First-principles data

| compound | symmetry | case | functional | remark | cell volume per atom [Å³ per atom] | experimental value |
|---|---|---|---|---|---|---|
| beta-titanium tribromide | P6<sub>3</sub>/mcm | - | r2SCAN+D3(BJ) | - | 27.9 | TiBr3 (R-3): volume 28.21 Å³/atom (diffraction) |
| Ga<sub>2</sub>ZnGeO<sub>6</sub> | P-3m1 | - | r2SCAN+D3(BJ)-ATM | - | 11.0 | - |
| MoSrF<sub>6</sub> | P312 | +0.8% (11-20) biaxial strain | DFT-PBEsol | - | 17.0 | - |
| SnPbSe<sub>2</sub> | P4/mmm | +1.6% (001) biaxial strain | sX-LDA | - | 28.1 | - |
| NbTe<sub>2</sub> (niobium ditelluride) | R3m | - | rVV10 | - | 28.0 | NbTe2 (C2/m): volume 26.20 Å³/atom (diffraction) |
| Ca3ZnAg2 | P4/mmm | - | hybrid DFT (HSE06) | - | 26.1 | - |
| SnHf<sub>3</sub> | P6<sub>3</sub>/mmc | - | optB88-vdW | - | 21.5 | - |
| SrCu2SiSSe3 | P1 | - | DFT-PBEsol | - | 21.8 | - |
| CuLiS | P6<sub>3</sub>/mmc | - | vdW-DF2 | - | 16.6 | - |
| TiVS<sub>3</sub>Se | P3m1 | - | SCAN+rVV10 | - | 19.2 | - |
| Li<sub>2</sub>KAs | Pmmn | - | Hartree-Fock | - | 25.4 | - |
| ordered Hf<sub>0.5</sub>Zr<sub>0.5</sub>Al<sub>2</sub> | F-43m | - | DFT (LDA) | - | 16.7 | - |
| ordered Sn<sub>0.25</sub>Si<sub>0.75</sub> | Pmma | -1% [001] uniaxial strain | rMS-RPBEl | - | 23.5 | - |
| CaBr<sub>2</sub>Cl<sub>2</sub> | P-1 | - | optB88-vdW | - | 28.7 | - |
| zinc-blende CdSe | F-43m | -1.5% biaxial strain in the (111) plane | WC | - | 28.0 | unstrained CdSe (P63mc): volume 28.05 Å³/atom (diffraction) |
| ordered VI<sub>0.75</sub>Br<sub>1.25</sub> | Cm | - | BEEF-vdW | not the ground state | 31.1 | - |
| GaAuMg<sub>2</sub>Se<sub>4</sub> | I-42m | pressurized to 8 GPa | MN15 | - | 22.6 | - |
| ordered Ba<sub>1.5</sub>Sr<sub>0.5</sub>PbS<sub>4</sub> | C2 | - | PET-OMat-S (machine-learned potential) | - | 31.1 | - |
| SnMoScN | P6<sub>3</sub>mc | - | DFT (r2SCAN) | - | 15.5 | - |
| Zn<sub>2</sub>SnBe<sub>2</sub>Te<sub>5</sub> | Imm2 | - | DFT (r2SCAN) | - | 28.3 | - |
| Ag<sub>2</sub>MgCa<sub>3</sub> | P4/mmm | - | DFT (r2SCAN) | - | 27.1 | - |
| MgGeN<sub>2</sub> (magnesium germanium nitride) | R-3m | - | hybrid DFT (HSE06) | - | 13.9 | - |
| ordered CuBS<sub>0.5</sub>Se<sub>1.5</sub> | C2 | - | optPBE-vdW | - | 16.8 | - |
| RuNbP | F-43m | - | rSCAN | - | 16.3 | - |
| ordered Hf<sub>0.5</sub>Ti<sub>0.5</sub>Se<sub>2</sub> | P2/m | +2% (100) biaxial strain | optB88-vdW | - | 24.8 | - |
| TiNb<sub>3</sub>CN<sub>2</sub> | Immm | - | DFT (r2SCAN) | - | 11.9 | - |
| CuLaP<sub>2</sub> | I-4m2 | - | DFT (r2SCAN) | - | 19.3 | - |
| ZnAsSe | P-3m1 | - | DFT (r2SCAN) | - | 26.2 | - |
| ZnNaCs<sub>2</sub>F<sub>6</sub> | Fm-3m | - | SevenNet-0 (machine-learned potential) | - | 17.4 | - |
| Pd3Zn | Pm-3m | +0.75% biaxial strain in the (001) plane | DFT (r2SCAN) | - | 14.5 | - |
| AgLiF<sub>2</sub> | P6<sub>3</sub>/mmc | - | PET-MAD-S 1.6 (machine-learned potential) | - | 11.0 | - |
| InPd<sub>2</sub>Cu | Fm-3m | - | DFT (r2SCAN) | - | 15.3 | - |